First-principles data

Within DFT-PBE, W2P in P4/nmm is found to have a calculated band gap of 0.00 eV.
monoclinic LiNiF4 in P21/c, monoclinic was studied in DFT-r2SCAN, where its calculated band gap equals 0.86 eV.
Within GW (G0W0 from HSE06), tetragonal Li9(CN2)4(N3) in I-4, tetragonal is found to have a calculated band gap of 6.98 eV.
Within DFT-r2SCAN, tetragonal LiSrScAs2 in I-4m2, tetragonal is found to have a calculated band gap of 0.68 eV.
In the lab, Pb5S2I6 (C2/m) shows a band gap of 1.73 eV (diffuse reflectance). Within r2SCAN+rVV10, Pb5S2I6 in C2/m is found to have a calculated band gap of 2.09 eV.
monoclinic Mn2GeO6 in P21, monoclinic was studied in DFT-r2SCAN, where its calculated band gap equals 1.26 eV.
Within DFT-r2SCAN, monoclinic MnCr3S5Br in Cm, monoclinic is found to have a calculated band gap of 0.58 eV.
Within DFT-HSE06, YAuTe2 in P-3m1 is found to have a calculated band gap of 0.52 eV.
Within DFT-r2SCAN, orthorhombic Cs2PtHg in Cmcm, orthorhombic is found to have a calculated band gap of 0.00 eV.
monoclinic Rb2Cu3AlF12 in C2, monoclinic was studied in DFT-r2SCAN, where its calculated band gap equals 0.10 eV.
When CuBS2 (I-42d) is measured, the band gap is 3.61 eV (powder, UV-Vis diffuse reflectance). Within an optimally tuned hybrid with spin-orbit coupling, chalcopyrite CuBS2 is found to have a calculated band gap of 2.95 eV.
Within DFT-HSE06, tetragonal CsAuO in I4/mmm, tetragonal is found to have a calculated band gap of 2.50 eV.
tetragonal Cs2PdCl4 (cesium tetrachloropalladate(II)) in P4/mmm, tetragonal was studied in DFT-HSE06, where its calculated band gap equals 3.43 eV.
monoclinic Li2ThTeO6 in P21, monoclinic was studied in DFT-HSE06, where its calculated band gap equals 5.08 eV.
Within DFT-PBE, YNi4As2 in P42/mnm is found to have a calculated band gap of 0.00 eV.
Within DFT-HSE06, rhombohedral Ag2Y2MgTe5 in R3m, rhombohedral is found to have a calculated band gap of 1.62 eV.
rhombohedral SrYb4O5 in R-3m, rhombohedral was studied in DFT-HSE06, where its calculated band gap equals 0.51 eV.
monoclinic Sc(HF2)F2 in C2/m, monoclinic was studied in DFT-HSE06, where its calculated band gap equals 8.81 eV.
Within DFT-HSE06, monoclinic W3O4Cl8 in P2, monoclinic is found to have a calculated band gap of 0.00 eV.
orthorhombic K2P2S6 in Immm, orthorhombic was studied in r2SCAN+rVV10, where its calculated band gap equals 1.89 eV.
RbNa2BO3 in Pmmn was studied in evGW0, where its calculated band gap equals 6.85 eV.
rhombohedral CuZr6N3 in R-3m, rhombohedral (spin-restricted) was studied in rev-vdW-DF2, where its calculated band gap equals 0.00 eV.
tetragonal ZnMnS2 in I-42d, tetragonal was studied in DFT-PBE, where its calculated band gap equals 1.78 eV.
Within DFT-HSE06, orthorhombic Nd3GaO6 in Cmc21, orthorhombic (remark: 4f levels left out) is found to have a calculated band gap of 5.29 eV.